formula & space group & case & observed & functional & relative coherence contribution to the lattice thermal conductivity at room temperature (BTE, machine-learned potential) [%] & relative contribution of four-phonon processes to the scattering of heat-carrying modes at room temperature, from the Boltzmann transport equation with a machine-learned potential [%] & phonon mean free path at 50% cumulative lattice thermal conductivity at room temperature (BTE, machine-learning potential) [nm] & phonon thermal conductivity along a at room temperature from the BTE with MLIP force constants [W m⁻¹ K⁻¹] & lattice thermal conductivity κb at room temperature from BTE calculations with an ML potential [W m⁻¹ K⁻¹] & lattice contribution to the c-axis thermal conductivity at room temperature from Boltzmann transport theory with a machine learning potential (MLP) [W m⁻¹ K⁻¹] \\
\hline
hafnon (HfSiO4) & - & temperature: 300 & thermal conductivity 11 W/(m K) (polycrystal, 295 K) & Boltzmann equation in PET-MAD, on a structure that the potential relaxed and DFT didn't & 1.87 & 3.0 & 86.8 & 18.84 & 18.84 & 26.93 \\
MgNiO2 & P4/mmm & temperature: 300, grain: 20 & - & Boltzmann equation in PET-OMat, on a structure that the potential relaxed and DFT didn't & 1.08 & 8.6 & 190.9 & 32.72 & 32.72 & 29.97 \\
AlNbO3 & Pmn21, No. 31 & temperature: 300 & - & Boltzmann equation in PET-MAD, on a structure that the potential relaxed and DFT didn't & 0.36 & 1.9 & 51.1 & 66.13 & 7.59 & 48.98 \\
CuPdO2 & Pmna & temperature: 300 & - & Boltzmann equation in PET-MAD, on a structure that the potential relaxed and DFT didn't & 0.00 & 9.0 & 100.1 & 37.78 & 32.05 & 37.02 \\
ZnAl2GeN4 & I-42m & temperature: 300 & - & Boltzmann equation in PET-MAD, on a structure that the potential relaxed and DFT didn't & 0.24 & 2.3 & 330.0 & 88.04 & 88.04 & 73.91 \\
ordered Cd0.25Zn0.75S & I-42m, No. 121 & temperature: 300 & - & Boltzmann equation in PET-MAD, on a structure that the potential relaxed and DFT didn't & 0.96 & 17.1 & 231.4 & 13.86 & 13.86 & 12.24 \\
BaThV2O6 & P21/m, No. 11 & temperature: 300 & - & Boltzmann equation in PET-OMat, on a structure that the potential relaxed and DFT didn't & 13.71 & 6.3 & 24.8 & 2.87 & 4.10 & 2.86 \\
Pb2P2O7 & P-1, No. 2 & temperature: 300 & - & Boltzmann equation in PET-MAD, on a structure that the potential relaxed and DFT didn't & 49.12 & 13.9 & 7.0 & 0.80 & 0.82 & 0.78 \\
ordered In0.5Ga0.5P & R3m, No. 160 & temperature: 300 & - & Boltzmann equation in PET-MAD, on a structure that the potential relaxed and DFT didn't & 0.00 & 19.0 & 279.8 & 34.82 & 34.82 & 29.14 \\
RbSn3Sb3 & Cmc21, No. 36 & temperature: 300 & - & Boltzmann equation in PET-MAD, on a structure that the potential relaxed and DFT didn't & 7.68 & 11.7 & 14.0 & 1.68 & 0.25 & 0.42 \\
Rb3YBi2 & Ibam, No. 72 & temperature: 300 & - & Boltzmann equation in PET-MAD, on a structure that the potential relaxed and DFT didn't & 10.71 & 18.5 & 14.5 & 0.49 & 0.41 & 0.85 \\
ordered MgSe0.2S0.8 & R3m, No. 160 & temperature: 300, grain: 20 & - & Boltzmann equation in PET-MAD, on a structure that the potential relaxed and DFT didn't & 0.96 & 9.9 & 54.5 & 24.61 & 24.61 & 10.75 \\